## YBiTe in P4/nmm
r²SCAN results
theoretical band gap E_g: 0.00 eV

## Rb2HfBr6 in P63mc
r2SCAN+rVV10 results
average volume per atom: 32.6 Å3/atom

## Na4TiSe4 in Pnma
HSE results
theoretical minimum direct energy gap: 3.13 eV

## Sr2Y5As4 in P-3m1
GGA-PBEsol results
magnetic moment per atom: 0.00 μ_B/atom

## Cu2BeSiSe4 in I-4
r²SCAN results
magnetic moment per atom: 0.00 μ_B/atom

## Th2Cu in I4/mcm
r2SCAN, from the Fermi surface results
average plasma frequency ω_p: 4.22 eV

## KAu (potassium auride) in Fm-3m
HSE results
theoretical minimum direct energy gap: 2.79 eV
volumetric mass density: 4.90 g/cm^3

## Sc5Pt2Bi in I4/mcm
r2SCAN, from the Fermi surface results
average plasma frequency ω_p: 1.80 eV

## RbTlCl2 in R-3m
r2SCAN+rVV10 results
magnetic moment per atom: 0.00 μ_B/atom

## ThSb2N in I4/mmm
r2SCAN+rVV10 results
average volume per atom: 27.1 Å3/atom

## CuCrS2 (copper chromium disulfide) in R3m
r2SCAN+rVV10 results
largest atomic magnetic moment: 2.73 Bohr magnetons
spontaneous magnetization: 0.00 T
min(E_non-FM) − E_FM: -4 meV per magnetic atom
expt.: ordered moment 2.37 μB (for Cr, by neutron diffraction)

## Rb3Nb(O2)4 (rubidium tetraperoxoniobate) in I-42m
r2SCAN, for one domain at 0 K results
magnitude of the longitudinal piezoelectric coefficient d_33 along c: 0.0 pC/N

## TeF4 (tellurium(IV) fluoride) in P212121
HSE results
theoretical minimum direct energy gap: 5.82 eV

## LaZrOS2 in Pnma
r2SCAN+rVV10 results
spin polarization P of the electric current (P < 0 for minority spin): -5 %
root mean square Fermi velocity: 2.57 10⁵ m/s
lowest intraband plasma frequency over all polarization directions: 0.41 eV
ρλ product: 56.2 10⁻¹⁶ Ω m²
best-axis ρλ product: 20.5 10⁻¹⁶ Ω m²
ρλ figure of merit along the least favorable axis: 509.8 10⁻¹⁶ Ω m²

## LaCrF6 in R-3
GGA-PBEsol results
volumetric mass density: 5.45 g/cm^3

## AgAt (silver astatide) in Fm-3m
HSE results
theoretical band gap E_g: 0.91 eV